First-principles data

1. Nb3VN4 (space group P-6m2): MACE-MPA-0 (machine-learned potential) volume 10.4 A^3/atom
2. CaMgF4 (space group P4/mmm): PBE+D3 volume 12.2 A^3/atom
3. Si2N2O (space group #44): DFT (PBE) volume 12.3 A^3/atom; vs measured: Si2N2O (Cmc21): volume 11.82 Å³/atom (diffraction)
4. hcp Ru (space group #194): MACE-MPA-0 (machine-learned potential) volume 13.9 A^3/atom; vs measured: volume 13.55 Å³/atom (diffraction)
5. MgCdGe2O6 (space group #146): DFT (PBEsol) volume 10.5 A^3/atom
6. WN (space group #194): DFT (PBEsol) volume 9.9 A^3/atom; vs measured: WN (P-6m2): volume 10.23 Å³/atom (diffraction)
7. rock-salt ScN (space group Fm-3m): DFT (PBE) volume 11.4 A^3/atom; vs measured: volume 11.46 Å³/atom (diffraction)
8. TiV2C3 (space group #71): GFN1-xTB (tight binding) volume 8.9 A^3/atom
9. TaPbS2 (space group #194): MACE-MPA-0 (machine-learned potential) volume 22.3 A^3/atom
10. La2In9Ga3 (space group #8): DFT (PBEsol) volume 24.6 A^3/atom
11. NaLiGe4N6 (space group #8): DFT (PBE) volume 12.1 A^3/atom
12. LaNdZr2O7 (space group #74): DFT (PBEsol) volume 13.8 A^3/atom
13. alpha-quartz SiO2 (space group #152): rigid-ion Morse (force field) volume 12.7 A^3/atom; vs measured: volume 12.55 Å³/atom (diffraction)
14. Ag2CuIn (space group #156): PET-OMAD-S (machine-learned potential) volume 16.9 A^3/atom
15. TaS2 (space group #166): PBE+D3(BJ) volume 18.8 A^3/atom; vs measured: TaS2 (Fmm2): volume 35.06 Å³/atom (diffraction)
16. RbBiO3 (space group #221): revPBE volume 16.6 A^3/atom